Ba₂Nb₂O₇ [No. 63] was studied in r2SCANh, where its volume per atom equals 15 Å^3/atom.
barium zinc niobate [No. 164] was studied in r2SCANh, where its volume per atom equals 14 Å^3/atom.
Zr₂NiAs₂ [No. 194] was studied in r2SCAN+rVV10, where its volume per atom equals 17 Å^3/atom.
Within HSE06, tetragonal strontium magnesium tungstate is found to have a volume per atom of 12 Å^3/atom.
GdGa [No. 63] was studied in r²SCAN, where its volume per atom equals 24 Å^3/atom.
Within r2SCAN+D4, AuAsSe [No. 29] is found to have a volume per atom of 24 Å^3/atom.
Sb₃O₄Cl [No. 13] was studied in r2SCAN+rVV10, where its volume per atom equals 18 Å^3/atom.
Within HSE06, magnesium niobate [No. 62] is found to have a volume per atom of 11 Å^3/atom. In the lab, MgNb2O6 (Pbcn) shows a volume of 11.31 Å³/atom (diffraction).
Sc₂SbS [No. 194] was studied in r²SCAN, where its volume per atom equals 21 Å^3/atom.
Within r²SCAN, Mg3HgO4 [Pmn21] is found to have a volume per atom of 13 Å^3/atom.
Cs2Na2B10O17 [C2/c] was studied in r²SCAN, where its volume per atom equals 12 Å^3/atom. In experiments on it, the volume is 12.22 Å³/atom (diffraction).
Within HSE06, ZrTi₃Ge₄O₁₂ [No. 107] is found to have a volume per atom of 13 Å^3/atom.